DFT results

Pb5SSe2Te2 [I4mm, tetragonal] | r2SCAN meta-GGA | average volume per atom: 31.6 Å3/atom
MgHF [I212121] | PET-MAD-S 1.6 (machine-learned potential) | average volume per atom: 21.5 Å3/atom
HfSeH2 [R3m, rhombohedral], (0001) plane strained biaxially by -0.75% | BLYP | average volume per atom: 12.5 Å3/atom
CdLaCuGa2 [I-4m2, tetragonal] | MACE-MPA-0 (machine-learned potential) | average volume per atom: 21.1 Å3/atom
AlGe2Sb [I-42d] | DFT-LDA | average volume per atom: 25.5 Å3/atom
IrPdMg2 [Fm-3m] | DFT-LDA | average volume per atom: 14.4 Å3/atom
wurtz-stannite MgCu2SiSe4 | PET-MAD-S 1.6 (machine-learned potential) | average volume per atom: 22.0 Å3/atom [lab value: volume 21.98 Å³/atom (293 K, diffraction)]
K2CdBr2Cl2 [C2/m, monoclinic], (001) plane strained biaxially by -1.5% | DFT-LDA | average volume per atom: 27.6 Å3/atom
rock-salt GaTe [Fm-3m] | optB88-vdW | average volume per atom: 26.1 Å3/atom [lab value: GaTe (C2/m): volume 29.94 Å³/atom (diffraction)]
Ga3AlAs3Bi [R3m, rhombohedral] | DFT-LDA | average volume per atom: 24.2 Å3/atom
half-Heusler HfIrSb | MACE-MPA-0 (machine-learned potential) | average volume per atom: 21.1 Å3/atom
NaHg2AlS4 [I-42m, tetragonal] | r2SCAN meta-GGA | average volume per atom: 24.3 Å3/atom
CsCl-type CoSi [Pm-3m, cubic], ε_[001] = +0.5%, uniaxial | MS0 | average volume per atom: 10.6 Å3/atom
CdZn3Se4 [P-4m2, tetragonal] | PET-MAD-S 1.6 (machine-learned potential) | average volume per atom: 24.2 Å3/atom
Y3C [Immm, orthorhombic] | DFT (PBEsol) | average volume per atom: 24.6 Å3/atom
Ba3In2As3P [C2], at 2 GPa | PET-OMat-S (machine-learned potential) | average volume per atom: 31.2 Å3/atom
Mg2YSi2 [P4/mmm] | r2SCAN meta-GGA | average volume per atom: 20.1 Å3/atom
NaAgAsCl6 [C2, monoclinic] | optB88-vdW | average volume per atom: 25.4 Å3/atom
anti-ReO3-type Na3N | r2SCAN meta-GGA | average volume per atom: 26.1 Å3/atom [lab value: volume 26.37 Å³/atom (293 K, diffraction)]
cubic YOF [F-43m, cubic] | OFR2 | average volume per atom: 12.8 Å3/atom [lab value: YOF (R-3m): volume 13.10 Å³/atom (diffraction)]
SrSnC [P4/nmm, tetragonal] | DFT (PBEsol) | average volume per atom: 22.3 Å3/atom
CsMgBeI5 [P1] | DFT (PBEsol) | average volume per atom: 40.4 Å3/atom
NbWVC3 [Amm2, orthorhombic] | HSE06 hybrid DFT | average volume per atom: 10.2 Å3/atom
ZrPt4Sn [F-43m, cubic] | HSE06 hybrid DFT | average volume per atom: 17.4 Å3/atom